Simulation summary

- hexagonal WMoS<sub>2</sub>Se<sub>2</sub> (P-6m2): LAK theoretical widest gap near the Fermi level 0.625 eV, theoretical gap between filled and empty levels 0.625 eV; vs measured: WMoS2Se2 (alloy, P63/mmc): optical gap 1.74 eV (nanostructure, UV-Vis absorbance)
- trigonal Cd<sub>2</sub>Zn<sub>2</sub>S<sub>3</sub>Se (P3m1), neutral sulfur vacancy (VS) (site 2 of 3), 32-atom simulation cell: PBE0@PBE theoretical widest gap near the Fermi level 2.594 eV, theoretical gap between filled and empty levels 2.594 eV